| formula | space group | theory | remark | calculated VBM–CBM gap [eV] | measured |
|---|---|---|---|---|---|
| Sr3Lu2O6 | I4/mmm | GW (G0W0 from r2SCAN) | - | 4.80 | - |
| AgNiF5 | C2/c | HSE06 hybrid DFT | - | 1.48 | - |
| C4H5ON2I | P-1 | HSE06 hybrid DFT | - | 4.58 | - |
| CaFeV(P2O7)2 | P1 | r2SCAN+U | - | 1.55 | - |
| Pb2MgWO6 | Fm-3m | HSE06 hybrid DFT | - | 3.52 | - |
| Eu3B2S6 | C2/c | HSE06 hybrid DFT | - | 1.73 | - |
| CsPbBiI6 | P312 | r2SCAN+rVV10 | - | 2.83 | - |
| Sm2Fe12P7 | P-6 | r2SCAN meta-GGA | 4f levels left out | 0.00 | - |
| Dy4O4Se3 | Amm2 | HSE06 hybrid DFT | 4f levels left out | 2.00 | Dy4O4Se3 (Cmcm): band gap 1.32 eV (powder, diffuse reflectance) |
| Rb3Cr2NpSe6 | C2/m | HSE06 hybrid DFT | - | 1.31 | - |
| Ba2FeIr3O12 | R-3m | r2SCAN meta-GGA | - | 0.00 | - |
| Rb3Pu(AsO4)2 | C2/m | r2SCAN meta-GGA | - | 1.25 | - |
| Cs2TeOF4 | Cmcm | r2SCAN meta-GGA | - | 5.70 | - |
| C9H12N4O2S | C2/m | HSE06 hybrid DFT | - | 3.74 | - |
| CaV2O4 | C2221 | HSE06 hybrid DFT | - | 2.90 | CaV2O4 (calcium ferrite type, Pnma): optical gap 0.07 eV (polycrystal, optical conductivity) |
| Y2Ni4Al3 | Cmce | r2SCAN meta-GGA | - | 0.00 | - |
| ordered NaAlSe0.5S1.5 | C2 | r2SCAN meta-GGA | - | 4.02 | - |
| Rb5GaBr6 | C2/m | r2SCAN+rVV10 | - | 4.24 | - |
| ordered Rb1.5Na0.5CuCl4 | C2/m | r2SCAN+rVV10 | - | 0.42 | - |
| C10H8N2O7P2Sn3 | P-1 | HSE06 hybrid DFT | - | 2.69 | - |
| Zr6C4P | Cmcm | r2SCAN meta-GGA | - | 0.00 | - |
| SrNi2PH | Cmcm | HSE06 hybrid DFT | - | 0.00 | - |
| Ni2Zn2Ge | P-3m1 | HSE06 hybrid DFT | - | 0.00 | - |
| ordered NaSn0.5Si0.5S2 | Pmn21 | HSE06 hybrid DFT | - | 2.86 | - |
| BaCaS2 | P63/mmc | HSE06 hybrid DFT | - | 2.98 | - |
| Cu2Sb2Se5 | C2/m | HSE06 hybrid DFT | - | 0.00 | - |
| Cu3As | P-3m1 | HSE06 hybrid DFT | - | 0.00 | - |
| YScTe3 | P21/m | HSE06 hybrid DFT | - | 1.04 | - |
| C12H9Cl3INO | P-1 | HSE06 hybrid DFT | - | 4.15 | - |
| Pd8AlP2 | C2/m | r2SCAN meta-GGA | - | 0.00 | - |
| CaGa3(BO3)4 | R32 | r2SCAN meta-GGA | - | 0.00 | - |
| Y5Sc3As8 | R-3m | HSE06 hybrid DFT | - | 0.00 | - |